Computed values

We ran rVV10 on W5Se2 in I4/mmm and found that its lowest optical phonon frequency at Γ (imaginary shown as negative) is 51.16 cm⁻¹. When ZrGe5P8 in I-4 is calculated with PBEsol, the cell volume per atom is 19.1 A^3/atom. When tetragonal ZnAg<sub>2</sub>GeTe<sub>4</sub> in I-42m, #121 is calculated with PET-OMAD-S (machine-learned potential) (remark: without LO-TO splitting), the highest phonon wavenumber at q = 0 (without LO–TO splitting) is 213 cm⁻¹. When unstrained Pd3Ti (Pm-3m) is measured, the volume is 13.94 Å³/atom (diffraction). We ran rMS-RPBEl on L12 Pd<sub>3</sub>Ti in Pm-3m, #221 (-1.2% uniaxial deformation along [111]) and found that its cell volume per atom is 14.7 A^3/atom.